Calculated properties

* HgCdSe₂ [P3m1, no. 156], under an applied pressure of 4 GPa: PBEsol+D3(BJ) (remark: without LO-TO splitting) top optical phonon 213 cm-1
* NbTa₃Co₈ [P3m1, no. 156]: MACE-MPA-0 (machine-learned potential) (remark: without LO-TO splitting) top optical phonon 311 cm-1
* Ge₃Cd₃STe₅ [Pmmm, no. 47]: MACE-MPA-0 (machine-learned potential) (remark: without LO-TO splitting) top optical phonon 177 cm-1
* GeSiO₄ [Cmmm, no. 65], -1% biaxial strain parallel to (001): rigid-ion Morse (force field) (remark: without LO-TO splitting) top optical phonon 1021 cm-1
* wurtzite BeTe, -2.25% biaxial strain parallel to (0001): DFT-PBEsol (remark: without LO-TO splitting) top optical phonon 524 cm-1; vs expt.: BeTe (F-43m): highest zone-centre phonon = 461 cm⁻¹ (film, Raman scattering)
* InGaB₂N₄ [P3m1, no. 156]: PET-OMAD-S (machine-learned potential) (remark: without LO-TO splitting) top optical phonon 1132 cm-1
* SiGe [Pmm2, no. 25], +1.6% biaxial strain parallel to (001): PET-OMat-S (machine-learned potential) (remark: without LO-TO splitting) top optical phonon 448 cm-1; vs expt.: Si0.5Ge0.5 (diamond-type random alloy, Fd-3m): highest zone-centre phonon = 490 cm⁻¹ (film, 300 K, Raman scattering)
* Pb₂HfNbO₆ [P4/mmm, no. 123]: SevenNet-l3i5 (machine-learned potential) (remark: without LO-TO splitting) top optical phonon 623 cm-1